Calculated properties

AM05 run on PbBiO2Cl (space group Cmcm) finished: unit-cell parameter a = 5.641 Å, b-axis lattice constant = 12.454 Å, cell length c = 5.587 Å [experiment: a = 5.627, b = 12.425, c = 5.575 Å (diffraction, on the paper's own axes)]
DFT (PBE) run on lillianite Bi₂Pb₃S₆ finished: unit-cell parameter a = 4.126 Å, b-axis lattice constant = 13.637 Å, cell length c = 20.897 Å [experiment: a = 4.09, b = 13.58, c = 20.51 Å (diffraction, on the paper's own axes)]
PBE0 run on CsSmGeSe4 (space group P212121) finished: unit-cell parameter a = 6.836 Å, b-axis lattice constant = 7.133 Å, cell length c = 18.684 Å [experiment: a = 6.707, b = 7.067, c = 18.334 Å (298 K, diffraction, on the paper's own axes)]
r2SCAN+D3 run on perovskite O₃TiY finished: unit-cell parameter a = 5.696 Å, b-axis lattice constant = 7.567 Å, cell length c = 5.285 Å [experiment: a = 5.672 Å (295 K, X-ray diffraction, on the paper's own axes)]